Task: estimate the r2SCAN result for SrBi6O4(PO4)4 (space group P-1).
Answer: formation energy -2.1 eV per atom

Task: estimate the r²SCAN+rVV10 result for tetragonal Cd4TeSeS2 (space group I-42m).
Answer: formation energy -0.7 eV per atom

Task: estimate the r²SCAN+U result for orthorhombic Ba2MoO5 (space group Pna21).
Answer: static dielectric constant 22

Task: estimate the PBEsol result for the tetragonal HfZr2Ge (130) surface (space group P42/n).
Answer: surface energy 2.0 J/m²

Q: What does r²SCAN+rVV10 give for CuCl2 (space group Pnnm)?
A: The volume is 21 Å³ per atom.
Measurements on CuCl2 (C2/m) find a volume of 21.92 Å³/atom (diffraction).

Q: What does r2SCAN give for orthorhombic YAuO3 (space group Pbcm)?
A: The volume is 13 Å³ per atom.

Q: What does r2SCAN give for InGaTe3 (space group Cm)?
A: The density is 5.43 g/cm³, the energy above competing phases is 14 meV/atom and the cohesive energy is 2.83 eV/atom.

Q: What does HSE06 give for monoclinic Cs2KB6O10Br (space group Cm)?
A: The calculated band gap is 6.5 eV.

Q: What does r2SCAN give for triclinic Ca3ZnO4 (space group P-1)?
A: The density is 3.88 g/cm³ and the cohesive energy is 5.15 eV/atom.

Q: What does r2SCAN give for mullite-type Bi2Al4O9?
A: The electronic permittivity is 3.95, the lowest optical vibration at Γ is 62 cm⁻¹ and the highest vibration at Γ, with the longitudinal shift is 949 cm⁻¹.

Task: estimate the r²SCAN+rVV10, against HSE06's band edges result for interstitial H in WBS3 (space group R3m).
Answer: defect's donor level, below the conduction-band bottom 0.72 eV, defect's acceptor level, above the valence-band top 1.30 eV, defect's deepest level, from the nearer band edge 0.72 eV and formation energy of interstitial H⁺ at the valence-band top 1.42 eV

Q: What does r2SCAN give for orthorhombic platinum digermanide (PtGe2) (space group Pnnm)?
A: The highest vibration at Γ, without the longitudinal shift is 251 cm⁻¹.

Q: What does HSE06 give for orthorhombic Ca4Ga7AlO16 (space group Pmn21)?
A: The calculated band gap is 5.3 eV.

Task: estimate the r2SCAN result for the trigonal La5Pt2Bi3Sb2 (01-14) surface (space group P-3m1) (remark: on (01−14), next to La and Pt).
Answer: energy of H2's fragments side by side in r2SCAN -0.66 eV

Task: estimate the vdW-DF3-opt2 result for Tl2Ge4S5 (space group P21/c).
Answer: formation energy -0.3 eV per atom

Q: What does HSE06 give for SrZrN2 (space group R-3m)?
A: The magnetic moment is 0.0 μB per atom.

Q: What does r2SCAN give for tetragonal Zn2AlSiPSe4 (space group I-4)?
A: The magnetic moment is 0.0 μB per atom.

Q: What does DD-r²SCANH with spin-orbit coupling give for 4H-gallium arsenide (space group P63mc)?
A: The calculated band gap is 1.3 eV.
In experiments on GaAs (phase not stated), the band gap is 1.4 eV (cesiated surface).

Task: estimate the PBEsol result for the tetragonal MgPt4Sn7 (110) surface (space group I-42m).
Answer: surface energy 0.9 J/m²

Q: What does r2SCAN give for cubic Ba2CuPaO6 (space group Fm-3m)?
A: The density is 7.59 g/cm³, the energy above competing phases is 25 meV/atom and the cohesive energy is 5.92 eV/atom.

Task: estimate the r²SCAN+rVV10 result for monoclinic LiScU2O4Cl8 (space group C2).
Answer: density 3.92 g/cm³, energy above competing phases 30 meV/atom and cohesive energy 5.00 eV/atom

Task: estimate the r²SCAN+U result for a (110)-oriented surface of monoclinic mercury(II) molybdate (HgMoO4) (space group C2/c) (on: cation) (remark: with the H2O split).
Answer: adsorption energy of H2O on a metal or metalloid ion -0.87 eV and adsorption energy of H2O on a metal or metalloid ion less that of NH3 0.36 eV

Task: estimate the r2SCAN result for the orthorhombic CsB2C4N (100) surface (space group Amm2).
Answer: work function 2.0 eV

Task: estimate the r²SCAN+D4 result for CuTe2I (space group P21/c).
Answer: density 5.80 g/cm³ and energy above competing phases -25 meV/atom